First-principles data

formula, space group, case, functional, remark, result, experiment
MgPb₃SnS₅, "R3m, #160", -, hybrid DFT (HSE06), -, calculated smallest valence-to-conduction band gap at the same k-point 0.789 eV, -
Sc2Rh4TlAl, P4/mmm, -, hybrid DFT (HSE06), -, DOS near E_F (about ±0.2 eV) 0.130 states/eV per atom, -
SeO₂Cl₂, "Fdd2, #43", at 8 GPa, BLYP+D3(BJ), doubtful: it relaxed to a cell whose proportions differ from the given one's by over 8%, electron effective mass 0.45 m₀, -
Si13C, Imm2, -, DFT (r2SCAN), -, volume per atom 18 Å³ per atom, -
Hf₃SiO, "Cmcm, #63", -, MS-B86bl, doubtful: it includes the strain energy of another functional's geometry, formation energy from the elements -1.4 eV/atom, -
BaZn₂P₂, "P3̄m1, #164", -, DFT (r2SCAN), -, volume per atom 22 Å³ per atom, BaZn2P2 (I4/mmm): volume 21.37 Å³/atom (diffraction)
WCrSi4C6, P3m1, "+2.4% biaxial strain in the (0001) plane, other dimensions held", DFT (r2SCAN), -, calculated band gap 0.0 eV, -
ordered Ta₀.₅Nb₀.₅, "P4/nmm, #129", -, r²SCAN+SOC, -, volume per atom 18 Å³ per atom, -
Pt4NiAg, P4/mmm, spins alternating (110) planes, BEEF-vdW, -, highest spin moment of any atom 0.646 μB, -
FePtNi₁₄, "Amm2, #38", -, HISS, -, net spin moment 0.9 μB/atom, -
Ni₃As₂Te₂, "C2/m, #12", -, PET-OMat-S (machine-learned potential), -, formation energy from the elements -0.2 eV/atom, -
Ag₂ZnSnS₂Te₂, "Ama2, #40", -, DFT (r2SCAN), -, DOS near E_F (about ±0.4 eV) 0.321 states/eV per atom, -
PdBr₂, "Pa3̄, #205", -, v2-sregTM, -, DOS near E_F (about ±0.4 eV) 0.625 states/eV per atom, -
WMoSSe3, P21/m, at 1.5 GPa, GFN1-xTB (tight binding), -, volume per atom 18 Å³ per atom, -
YCo2NiGa4, R-3m, -, MACE-MPA-0 (machine-learned potential), -, isotropic shear modulus μ (Hill approximation) 52.95 GPa; Young's modulus (Voigt–Reuss–Hill average) 135.9 GPa; single-crystal elastic constant C11 212.6 GPa; single-crystal elastic constant C12 80.54 GPa; single-crystal elastic constant C13 55.73 GPa; single-crystal elastic constant C33 150.9 GPa, -
NbFe₄Co, "F4̄3m, #216", -, hybrid DFT (HSE06), -, DOS near E_F (about ±0.2 eV) 0.546 states/eV per atom; spin polarization around the Fermi energy -24.58 %; highest spin moment of any atom 2.988 μB, -